crystal & space group & method & result & measured \\
\hline
Hf2Ge2SbTe & P4mm & r²SCAN & magnetization M 0.00 Bohr magnetons per atom & - \\
Sb2S3 & P-3m1 & HSE06+D3 & magnetization M 0.00 Bohr magnetons per atom & - \\
Mg2SeTe & #187 & r2SCAN+rVV10 & atomic volume 23.2 Å³ per atom & - \\
(100)-oriented GeMoO4 surface & #65 & r2SCAN+U & surface energy γ 1.18 J/m^2 & - \\
O8P2V3 & #64 & HSE06 & enthalpy of formation -2.50 eV atom⁻¹ & - \\
Tl2Ta4O11 & C2/c & HSE06 & calculated direct gap E_g^dir 3.33 eV; D_calc 10.09 g/cm³ & - \\
Cs2O3Sn2 & #199 & r²SCAN & D_calc 5.00 g/cm³; formation energy with respect to competing phases 10 meV/atom; energy of cohesion 3.91 eV atom⁻¹ & Cs2O3Sn2 (orthorhombic, Pnma): density 4.84 g/cm³ \\
β-Ag2Te & P21/c & r2SCAN+rVV10 & atomic volume 23.2 Å³ per atom & volume 22.61 Å³/atom (diffraction) \\
MgNb2O4 & #9 & r²SCAN & enthalpy of formation -2.73 eV atom⁻¹ & - \\
CuGe2O5 & P21/m & r2SCAN+U+rVV10 & site magnetic moment (max.) 0.74 μB; magnetization 0.00 T; energy of the lowest non-ferromagnetic order relative to the ferromagnetic state -11.8 meV per magnetic atom & - \\
WCrAs4 & C2/m & r²SCAN & atomic volume 16.8 Å³ per atom & - \\
(001)-oriented Bi4LiS7 surface & #1 & r2SCAN+rVV10 & surface energy γ 0.41 J/m^2 & - \\
CaZr3N4 & Pm-3m & r2SCAN+rVV10 & calculated E_gap 0.00 eV & - \\
(0001)-oriented In2N2Zr3 surface & #166 & r²SCAN & ΔE_ads of undissociated H2O at the r²SCAN level -0.29 eV & - \\
MgSe & #194 & HSE06+D3 & magnetization M 0.00 Bohr magnetons per atom & - \\
YCuMg3S5 & Pnnm & r²SCAN & enthalpy of formation -1.61 eV atom⁻¹ & - \\
Ce3K4O9 & #8 & derived from HSE06, and from the study of self-trapping (r2SCAN, with the carrier's self-interaction removed), with any spin-orbit correction & calculated E_g (incl. any SOC shift) − STH level depth 1.09 eV & - \\
BaO2Y & #166 & r2SCAN+rVV10 & atomic volume 16.7 Å³ per atom & - \\
C5F3Sc8 & #115 & PBEsol & D_calc 3.99 g/cm³; formation energy with respect to competing phases 48 meV/atom; density of states at the Fermi energy 0.20 per eV per atom & - \\
HLiO3Zn2 & #36 & r2SCAN+D4 & K_0 91 GPa & - \\
zinc-blende SeZn & #216 & r²SCAN & electronic part of the relative permittivity at the r²SCAN level 6.39 & electronic permittivity 5.9 \\
Cu3PdSb2 & #115 & r²SCAN & atomic volume 16.7 Å³ per atom & - \\
BBa12Ca7Mo8O48Sr4 & #1 & HSE06 & atomic volume 14.5 Å³ per atom & - \\
Al4Cu9Sr & #161 & r²SCAN & shear modulus 31 GPa; Young modulus 86 GPa & - \\
Al4Ba6Mg19 & #216 & r²SCAN & shear modulus 18 GPa; Young modulus 44 GPa & - \\
As8Mg3Sn3Tl2 & #111 & r2SCAN+rVV10 & calculated direct gap E_g^dir 0.19 eV & - \\
F8NbNi & #2 & r2SCAN+rVV10 & shear modulus 20 GPa; Young modulus 48 GPa & - \\
Mg4NiO5 & #10 & r2SCAN+U & D_calc 4.12 g/cm³; formation energy with respect to competing phases 105 meV/atom & - \\
CuLaO2 & #11 & r2SCAN+U+rVV10 & atomic volume 14.9 Å³ per atom & CuLaO2 (R-3m): volume 18.10 Å³/atom (diffraction) \\
GePt6Rh & #107 & r²SCAN & atomic volume 15.4 Å³ per atom & - \\
As2Mg6Te14Zn11 & #42 & r²SCAN & K_0 43 GPa & - \\
AsMo4S23Ta8 & #8 & r²SCAN & K_0 40 GPa & - \\